Rb₂Pd₃Se₄ in Fmmm | r²SCAN | formation energy -0.83 eV/atom
BOF in Pmc2₁ | r2SCAN+rVV10 | formation energy -2.74 eV/atom; vs observed: B3O3F3 (phase not stated): formation enthalpy = -2454 kJ/mol (298.15 K, solution calorimetry)
Lu₂I₂BrCl₃ in C2 | r2SCAN+rVV10 | formation energy -2.12 eV/atom
ZrCoAs in R3m | r²SCAN | formation energy -0.81 eV/atom
LiSc2Ge in Fm-3m | BEEF-vdW | formation energy -0.43 eV/atom
Li₄TiO₄ in I222 | r2SCANh | formation energy -2.52 eV/atom
hexagonal SrNiO₃ in P6₃/mmc | GGA-PBE | formation energy -1.67 eV/atom
La₂W₃Mo₂N₉ in P4/mmm | r²SCAN | formation energy -0.93 eV/atom
YCrGeO₅ in C2/c | r2SCAN+U | formation energy -2.71 eV/atom
CuAlSi₂P₄ in I4̄ | r2SCAN+rVV10 | formation energy -0.40 eV/atom
UCo₄B in P6/mmm | r²SCAN | formation energy -0.20 eV/atom
MgNb₂O₆ in P3 | r2SCAN+U | formation energy -3.00 eV/atom; vs observed: MgNb2O6 (Pbcn): formation enthalpy = -2576 kJ/mol (powder, DSC heat of reaction of MgO with Nb2O5)